Computed values

r²SCAN run on (111)-oriented B2 YZn surface, outermost layer Zn, subsurface Y finished: work function φ = 3.67 eV
HSE06 run on Ca3N2 [Ia-3], (211) surface, ending in half a plane of Ca2N2 over CaN, from the bulk band edges finished: E_vac − E_CBM = 1.39 eV
r²SCAN with HSE06 band edges run on weberite-type calcium pyroantimonate, point defect N_O, 4e site (0, 0.25, 0.85) finished: number of unpaired spins in charge state +3 = 0.00, number of unpaired spins in charge state +2 = 1, number of unpaired spins in charge state +1 = 0.00, number of unpaired spins in charge state 0 = 1, number of unpaired spins in charge state -1 = 0.00
r²SCAN+rVV10 run on Ca4O3(OH)2 [P-3m1] finished: layer strain upon isolation from the bulk = 0.0 %, bulk interlayer spacing = 13.08 angstrom, shortest interatomic distance between layers = 2.05 angstrom
r²SCAN+rVV10 with HSE06 band edges run on Se2S [C2], point defect F_S finished: E_ZPL (hole capture, initial charge -1) = 1.08 eV, lattice reorganization energy λ (h⁺ capture, initial q = -1) = 0.33 eV, peak emission energy Eem for hole capture at charge -1 (if radiative) = 0.75 eV, emission FWHM at 300 K for hole capture in charge state -1 = 0.31 eV
HSE06 run on HfZrO4 [Pc], F on O's site next to La on Hf's site, an ordered alloy (remark: the host may rearrange around F_O–La_Hf(+2)) finished: (+2/+1) level relative to the valence band maximum = 0.50 eV, (+2/+1) level's depth below the conduction band minimum = 5.08 eV
r²SCAN run on delafossite copper scandium oxide [R-3m], point defect V_Cu (q = 0), under copper-rich conditions finished: E_f = 1.23 eV
r²SCAN run on (110)-oriented TbCr4Al8 surface [I4/mmm], outermost layer a half-occupied layer of Cr, subsurface 2 Al finished: out-of-plane displacement of outer chromium atoms (positive away from the slab centre) = -0.11 angstrom
DD-RSH-CAM run on NbO(AsO4) [P4/n], interstitial H finished: (+1/0) level relative to the valence band maximum = 4.47 eV, (+1/0) level's depth below the conduction band minimum = 1.86 eV, (0/-1) level relative to the valence band maximum = 5.76 eV, (0/-1) level's depth below the conduction band minimum = 0.57 eV
r²SCAN+U run on (110)-oriented SrMg2NiF8 surface [Cmmm], outermost layer a half-occupied layer of Mg, subsurface F, from the bulk band edges finished: ionization energy = 7.80 eV
r²SCAN with HSE06 band edges run on type-II clathrate germanium, point defect Ge_i (remark: further charges may be stable) finished: (+2/0) level relative to the valence band maximum = 1.08 eV, (+2/0) level's depth below the conduction band minimum = 0.34 eV
r²SCAN with HSE06 band edges run on Ba2InTaO6 (barium indium tantalate) [Fm-3m], point defect Ta_In (remark: further charges may be stable) finished: E_ZPL (hole capture, initial charge +1) = 4.69 eV, lattice reorganization energy λ (h⁺ capture, initial q = +1) = 0.87 eV, mean phonon energy Eph for capture of a hole by the +1 charge state = 80 meV, lower bound on the electron–phonon coupling strength (Huang–Rhys S) for hole capture at defect charge +1 = 10.9, classical NMP hole-capture barrier (initial charge state +1) = 4.18 eV, peak emission energy Eem for hole capture at charge +1 (if radiative) = 3.82 eV
HSE06 run on beta-calcium metasilicate [P-1], point defect Li_Ca, 2i position, fractional coordinates 0.03, 0.25, 0.01 (remark: further charges may be stable) finished: (0/-1) level relative to the valence band maximum = 1.03 eV, (0/-1) level's depth below the conduction band minimum = 5.63 eV
HSE06 run on diamond cubic Si [Fd-3m], Zn on Si's site next to interstitial F finished: net spin magnetic moment ms at defect charge +1 = 2 Bohr magnetons, net spin magnetic moment ms at defect charge 0 = 1 Bohr magnetons, net spin magnetic moment ms at defect charge -1 = 0 Bohr magnetons
HSE06 run on zircon-type lutetium orthovanadate, point defect O_i finished: (+2/+1) level relative to the valence band maximum = 0.32 eV, (+2/+1) level's depth below the conduction band minimum = 4.16 eV, (+1/0) level relative to the valence band maximum = 1.06 eV, (+1/0) level's depth below the conduction band minimum = 3.42 eV, (0/-2) level relative to the valence band maximum = 3.43 eV, (0/-2) level's depth below the conduction band minimum = 1.05 eV
HSE06 run on Ca2Bi2Se5 [P-3m1], point defect V_Ca finished: (0/-1) level relative to the valence band maximum = 0.01 eV, (0/-1) level's depth below the conduction band minimum = 1.43 eV, (-1/-2) level relative to the valence band maximum = 0.05 eV, (-1/-2) level's depth below the conduction band minimum = 1.39 eV
r²SCAN run on BaFe2As2 (Ba-122) [I4/mmm], (101)-oriented surface, outermost layer As, subsurface Fe finished: work function φ = 4.37 eV; vs lab value: BaFe2As2 (122-type iron arsenide, I4/mmm): work function = 1.8 eV ((001) face, photoemission spectroscopy)
r²SCAN+U run on (11-1)-oriented AgNi(CO3)2 surface [C2/c], outermost layer O, subsurface O and Ag, from the bulk band edges finished: E_vac − E_CBM = 6.36 eV
r²SCAN+rVV10 run on Mg4TeSe3 [R3m] finished: calculated VBM–CBM gap = 2.17 eV
r²SCAN+rVV10 run on KPaI6 [C2/m] finished: exfoliation energy of the unrelaxed monolayer = 11.0 meV/Å², bulk interlayer spacing = 6.19 angstrom, shortest interatomic distance between layers = 4.12 angstrom
r²SCAN+rVV10 with HSE06 band edges run on 1T-HfS2 [P-3m1], Mo on Hf's site (remark: further charges may be stable) finished: (+2/+1) level relative to the valence band maximum = 0.27 eV, (+2/+1) level's depth below the conduction band minimum = 1.59 eV, (+1/0) level relative to the valence band maximum = 0.45 eV, (+1/0) level's depth below the conduction band minimum = 1.41 eV, (0/-1) level relative to the valence band maximum = 1.29 eV, (0/-1) level's depth below the conduction band minimum = 0.57 eV
r²SCAN+rVV10 run on CHKN2 (potassium hydrogen cyanamide) [P212121], (011)-oriented surface, outermost layer H, subsurface H and N finished: energy of occupied surface states above the valence band maximum = 0.43 eV, half the trace of the surface stress tensor (tensile positive) = 0.1 N/m
r²SCAN+rVV10 run on TaWTe4 [Pmn21] finished: formation enthalpy = -0.26 eV atom⁻¹
r²SCAN run on α-quartz silicon dioxide, Zn_i migration, q=+2 (remark: this method missed its lab check) finished: migration barrier along [0 0 1] = 0.10 eV